Computed values

[HSE06] TiZrGe2O8 (No. 71), at 5 GPa: theoretical smallest valence-to-conduction band gap at the same k-point = 3.216 eV
[HSE06] zincblende ZnSe (No. 216), +3.38% shear strain between [110] and [001]: theoretical smallest valence-to-conduction band gap at the same k-point = 2.322 eV; vs experiment: unstrained ZnSe (zincblende, F-43m): band gap = 2.7 eV (298 K)
[HSE06] ZnK2RbCsAs2 (No. 160): theoretical smallest valence-to-conduction band gap at the same k-point = 1.318 eV
[HSE06] Zn6S4SeTe (P3m1): theoretical smallest valence-to-conduction band gap at the same k-point = 1.183 eV
[B3LYP] NbLa3O7 (No. 63): theoretical smallest valence-to-conduction band gap at the same k-point = 4.921 eV
[r2SCAN+D4] CuLi4NBrCl (No. 44): theoretical smallest valence-to-conduction band gap at the same k-point = 1.486 eV
[r2SCAN] GaYF6 (No. 225), +1% biaxial strain in the (001) plane: theoretical smallest valence-to-conduction band gap at the same k-point = 7.458 eV
[DD-RSH-CAM+SOC] Cu4Y4O4SSe3 (No. 99): theoretical smallest valence-to-conduction band gap at the same k-point = 3.140 eV
[HSE06] BiLi2Na (No. 160): theoretical smallest valence-to-conduction band gap at the same k-point = 0.493 eV
[AM05] AuLuOS (No. 67): theoretical smallest valence-to-conduction band gap at the same k-point = 0.305 eV
[PBEsol] LaNaGeO4 (No. 129): theoretical smallest valence-to-conduction band gap at the same k-point = 2.262 eV
[HSE06] RbCsMgBrCl3 (I4mm), +3% biaxial strain in the (001) plane, other dimensions held: theoretical smallest valence-to-conduction band gap at the same k-point = 5.645 eV, ΔE vs. the undeformed cell = 7.526 meV/atom, ⟨σ∥⟩ (tension positive) = 1.137 GPa
[HSE12] HfTiSSe3 (No. 156), at 1.5 GPa (remark: doubtful): theoretical smallest valence-to-conduction band gap at the same k-point = 0.980 eV
[r2SCAN+D3(BJ)-ATM] Al2AgNaS2Te2 (No. 5): theoretical smallest valence-to-conduction band gap at the same k-point = 2.397 eV
[PBEsol] orthorhombic perovskite YLaO3: theoretical smallest valence-to-conduction band gap at the same k-point = 4.417 eV
[HSE12s] GaCuSiO4 (No. 74), on the lattice of CuInSiO4: theoretical smallest valence-to-conduction band gap at the same k-point = 1.310 eV
[HSE06] Ga4P3As (No. 156): theoretical smallest valence-to-conduction band gap at the same k-point = 1.821 eV
[r2SCAN] Zn5S2Te3 (Imm2): theoretical smallest valence-to-conduction band gap at the same k-point = 1.360 eV
[HSE06] Ga5AlP4Sb2 (Pmm2): theoretical smallest valence-to-conduction band gap at the same k-point = 1.054 eV
[HSE12s] Ca4SrS5 (No. 12): theoretical smallest valence-to-conduction band gap at the same k-point = 4.043 eV
[HSE06] InYN2 (No. 31): theoretical smallest valence-to-conduction band gap at the same k-point = 2.166 eV
[DD-RSH-CAM] ZnMoO4 (P2/c), -3% biaxial strain in the (100) plane: theoretical smallest valence-to-conduction band gap at the same k-point = 4.830 eV; vs experiment: unstrained ZnMoO4 (P2/c): band gap = 3.17 eV (powder, diffuse reflectance)
[HISS] BaS3 (No. 113), on the lattice of BaSe3: theoretical smallest valence-to-conduction band gap at the same k-point = 2.846 eV; vs experiment: BaS3 (P-421m): optical gap = 2.6 eV (give or take 0.1, at room temperature, from a Tauc plot of transmittance, on a polycrystalline film)
[PBE0@PBE] stishovite (SiO2) (P42/mnm): theoretical smallest valence-to-conduction band gap at the same k-point = 8.256 eV; vs experiment: optical gap = 8.75 eV (single crystal, 290 K, optical absorption threshold)